DFT-PBE gives GdRh (Pm-3m) an E_f of -0.8 eV atom⁻¹. As measured, it has a formation enthalpy of -140 kJ/mol (give or take 0.022, by direct synthesis calorimetry). DFT-PBE gives monoclinic Li2PtO3 (C2/m, no. 12) an E_f of -1.3 eV atom⁻¹. DFT-PBEsol gives AgInTe2 chalcopyrite an E_f of -0.2 eV atom⁻¹. As measured, it has a formation enthalpy of -0.2982 eV/atom (powder, 298 K, solid-state EMF at 420-489 K). DFT (r2SCAN) predicts that rhombohedral Cs5Pb3F15 (R3m, no. 160) has an E_f of -2.6 eV atom⁻¹.